tetragonal RbK2TeH (#123)
functional: r2SCAN
computed maximum gap around the Fermi energy: 3.175 eV
computed energy separation between the highest filled and lowest empty states: 3.175 eV

zircon-type lanthanum orthovanadate, Pt incorporated on the vanadium sublattice, Pt doping level: 12.5%
functional: HSE06
computed maximum gap around the Fermi energy: 2.063 eV
computed energy separation between the highest filled and lowest empty states: 2.063 eV
total spin moment ms of the cell: 1 Bohr magnetons
maximum atom-resolved spin moment: 0.347 Bohr magnetons
lab value: undoped LaVO4 (monoclinic monazite, P21/c): band gap = 3.4 eV (powder, 300 K, diffuse reflectance)

tetragonal KC (#142), Si incorporated on the C sublattice, 1 out of 16
functional: r2SCAN
computed maximum gap around the Fermi energy: 2.384 eV
computed energy separation between the highest filled and lowest empty states: 2.384 eV

RbAuI4O12 (C2), neutral I vacancy (site 2 of 2), 36-atom cell
functional: PBEsol
computed maximum gap around the Fermi energy: 0.997 eV
computed energy separation between the highest filled and lowest empty states: 0.997 eV
lab value: undoped RbAuI4O12 (C2): band gap = 2.5 eV

β-silver aluminum oxide, Na incorporated on the Ag sublattice, 1 out of 8
functional: HSE06
computed maximum gap around the Fermi energy: 2.539 eV
computed energy separation between the highest filled and lowest empty states: 2.539 eV
lab value: undoped AgAlO2 (Pna21): band gap = 2.83 eV

cubic NaIn2GaF6 (#225), neutral In-on-Ga antisite defect, calculated in a cell of 40 atoms
functional: HSE06
computed maximum gap around the Fermi energy: 3.841 eV
computed energy separation between the highest filled and lowest empty states: 3.841 eV

orthorhombic CdP2 (cadmium diphosphide) (#33), Mg incorporated on the Cd sublattice, 1 out of 8
functional: vdW-DF3-opt1
computed maximum gap around the Fermi energy: 1.313 eV
computed energy separation between the highest filled and lowest empty states: 1.313 eV
lab value: undoped CdP2 (P43212): band gap = 2.02 eV (single crystal, 293 K)

stibnite antimony(III) sulfide, vanadium incorporated on the Sb sublattice (3-fold site), V doping level: 6.25%
functional: SCAN+rVV10
computed maximum gap around the Fermi energy: 0.626 eV
computed energy separation between the highest filled and lowest empty states: 0.626 eV
lab value: undoped Sb2S3 (orthorhombic, Pnma): band gap = 1.7 eV (300 K)

orthorhombic Y3ScO6 (#36)
functional: B1WC
computed maximum gap around the Fermi energy: 5.231 eV
computed energy separation between the highest filled and lowest empty states: 5.231 eV

In4Ga3As3Sb4 (P1)
functional: HSE06
computed maximum gap around the Fermi energy: 0.348 eV
computed energy separation between the highest filled and lowest empty states: 0.348 eV

trigonal ScCuSe2 (#156), As incorporated on the Se sublattice (3-fold site), 1 out of 18
functional: r2SCAN
computed maximum gap around the Fermi energy: 0.793 eV
computed energy separation between the highest filled and lowest empty states: 0.000 eV

triclinic Zn8AgSe9 (#1), closely spaced impurity pair
functional: rMS-RPBEl
computed maximum gap around the Fermi energy: 1.300 eV
computed energy separation between the highest filled and lowest empty states: 0.000 eV

Al7P3AsSb3 (R3m), S substituting for P (site 2 of 3), 1 in 9
functional: TASK
computed maximum gap around the Fermi energy: 0.732 eV
computed energy separation between the highest filled and lowest empty states: 0.000 eV

stannite Cu2HgSnSe4 (#121)
functional: PBE0
computed maximum gap around the Fermi energy: 0.956 eV
computed energy separation between the highest filled and lowest empty states: 0.956 eV
lab value: band gap = 0.17 eV (tetragonal)

orthorhombic In3AlP2Sb2 (#35)
functional: HSE06
computed maximum gap around the Fermi energy: 0.719 eV
computed energy separation between the highest filled and lowest empty states: 0.719 eV

tetragonal KMoPO5Cl (#129), Se incorporated on the P sublattice, 1 out of 4
functional: HSE06
remark: doubtful
computed maximum gap around the Fermi energy: 2.478 eV

rhombohedral BaTiO3 (R3m), Sr substituting for Ba, 1 in 7
functional: r2SCAN
computed maximum gap around the Fermi energy: 2.793 eV
computed energy separation between the highest filled and lowest empty states: 2.793 eV
lab value: BaTiO3 (P4mm): band gap = 3.3 eV (n-type)

Ga3PAsSb (Cm), Bi substituting for Sb (site 2 of 2), 12.5% Bi
functional: HSE06
computed maximum gap around the Fermi energy: 0.299 eV
computed energy separation between the highest filled and lowest empty states: 0.299 eV

trigonal Be2Zn4SSe5 (#156), neutral Be-on-Zn antisite defect (site 1 of 4), calculated in a cell of 48 atoms
functional: TM
computed maximum gap around the Fermi energy: 2.047 eV
computed energy separation between the highest filled and lowest empty states: 2.047 eV

orthorhombic In2AlP3 (#21), neutral vacancy on the P sublattice (next to 1 Al and 3 In), calculated in a cell of 24 atoms
functional: SCAN+rVV10
remark: doubtful: the moment doesn't fit the electron count, so bands are partly filled on this k-mesh
computed maximum gap around the Fermi energy: 0.325 eV
computed energy separation between the highest filled and lowest empty states: 0.000 eV

tetragonal Ca4Bi2O (#139), As incorporated on the Bi sublattice, 1 out of 10
functional: HSE06
computed maximum gap around the Fermi energy: 1.515 eV
computed energy separation between the highest filled and lowest empty states: 1.515 eV

orthorhombic As2Se5 (diarsenic pentaselenide) (#43), P incorporated on the As sublattice, 1 out of 12
functional: HSE06
remark: doubtful: the cells may differ in a second way, such as a distortion that only some of them made, so their differences needn't come from the stated change
computed maximum gap around the Fermi energy: 2.534 eV
computed energy separation between the highest filled and lowest empty states: 2.534 eV

WSe2 (tungsten(IV) selenide), Sc incorporated on the W sublattice in a sheet, Sc doping level: 8.33%
functional: HSE06
computed maximum gap around the Fermi energy: 1.023 eV
computed energy separation between the highest filled and lowest empty states: 0.000 eV

CsRbTl2I4 (P2/m), neutral Cs-on-Rb antisite, 32-atom cell
functional: r2SCAN
computed maximum gap around the Fermi energy: 3.387 eV
computed energy separation between the highest filled and lowest empty states: 3.387 eV

monoclinic CsLiHgSe2 (#12), neutral vacancy on the Se sublattice, calculated in a cell of 30 atoms
functional: HSE06
computed maximum gap around the Fermi energy: 2.523 eV
computed energy separation between the highest filled and lowest empty states: 2.523 eV

orthorhombic RbAgO2 (#47), neutral Ag self-interstitial, calculated in a cell of 32 atoms
functional: HSE12
computed maximum gap around the Fermi energy: 1.550 eV
computed energy separation between the highest filled and lowest empty states: 0.096 eV
total spin moment ms of the cell: 0.998 Bohr magnetons
maximum atom-resolved spin moment: 0.113 Bohr magnetons

orthorhombic ZnSiO3 (zinc metasilicate) (#72), Se incorporated on the Si sublattice, 1 out of 8
functional: HSE06
computed maximum gap around the Fermi energy: 4.952 eV
computed energy separation between the highest filled and lowest empty states: 4.952 eV

monoclinic ThTl2Au2Te4 (#12)
functional: PBEsol
computed maximum gap around the Fermi energy: 0.545 eV
computed energy separation between the highest filled and lowest empty states: 0.545 eV

cubic Ba2TiSnO6 (#225), S incorporated on the O sublattice, 1 out of 24
functional: RS-DDH
computed maximum gap around the Fermi energy: 3.910 eV
computed energy separation between the highest filled and lowest empty states: 3.910 eV

ferroelectric LN (#161), Ru incorporated on the Li sublattice, Ru doping level: 25%
functional: r2SCAN
computed maximum gap around the Fermi energy: 1.631 eV
computed energy separation between the highest filled and lowest empty states: 0.000 eV
lab value: undoped LiNbO3 (R3c): band gap = 4.0 eV (approximate value)

tetragonal Sr4GeS5 (#79), neutral vacancy on the S sublattice (6-fold site), calculated in a cell of 40 atoms
functional: HSE06
computed maximum gap around the Fermi energy: 1.701 eV
computed energy separation between the highest filled and lowest empty states: 1.435 eV

orthorhombic CdZn3Se2Te2 (#38)
functional: HSE06
computed maximum gap around the Fermi energy: 1.528 eV
computed energy separation between the highest filled and lowest empty states: 1.528 eV